Calculated properties

1. AlB2-type ZrB2: r²SCAN resistivity at 300 K 5.1 μΩ cm [measured: resistivity 9.2 μΩ cm (AlB2 type, 293 K)]
2. hcp Os: GGA-PBEsol resistivity at 300 K 6.9 μΩ cm [measured: resistivity 9.5 μΩ cm (hcp, 273 K)]
3. Pt: GGA-PBEsol resistivity at 300 K 8.3 μΩ cm [measured: resistivity 10.6 μΩ cm (face-centered cubic)]
4. purple plague (AuAl2) (space group Fm-3m), +1% biaxial strain in the (001) plane: GGA-PBEsol resistivity at 300 K 5.9 μΩ cm [measured: unstrained AuAl2 (face-centred cubic, Fm-3m): resistivity 7.9 μΩ cm]
5. RuCu2Al (space group F-43m), on the lattice of NiCu2Al: GGA-PBEsol resistivity at 300 K 6.9 μΩ cm
6. Mo, +3% uniaxial strain along [111]: r²SCAN resistivity at 300 K 5.7 μΩ cm [measured: unstrained Mo (bcc, Im-3m): resistivity 5.4 μΩ cm (ideal (bulk) value)]
7. Zr2RuC (zirconium ruthenium carbide) (space group P63/mmc): GGA-PBEsol resistivity at 300 K 63.3 μΩ cm
8. AuPd2In (space group P3m1): GGA-PBEsol resistivity at 300 K 11.5 μΩ cm
9. Ti-Cu-Ga compound Ti2CuGa (space group I4/mmm): GGA-PBEsol resistivity at 300 K 22.5 μΩ cm
10. Mo2CSi (space group P-6m2): r²SCAN resistivity at 300 K 23.0 μΩ cm
11. B1 HfN: r²SCAN resistivity at 300 K 15.8 μΩ cm [measured: resistivity 33 μΩ cm (295 K, handbook value)]
12. rock-salt ZrC (space group Fm-3m), -1.5% biaxial strain in the (001) plane: GGA-PBEsol resistivity at 300 K 14.2 μΩ cm [measured: unstrained ZrC (Fm-3m): resistivity 70 μΩ cm (298 K)]
13. hcp Re, +1.2% biaxial strain in the (0001) plane: GGA-PBEsol resistivity at 300 K 16.3 μΩ cm [measured: unstrained Re (P63/mmc): resistivity 19.3 μΩ cm (293 K, handbook value)]
14. CsCl-type PdIn: GGA-PBEsol resistivity at 300 K 12.4 μΩ cm
15. WMoCSi (space group P3m1): r²SCAN resistivity at 300 K 23.1 μΩ cm
16. ε-ZrH2, at 4 GPa: GGA-PBEsol resistivity at 300 K 11.3 μΩ cm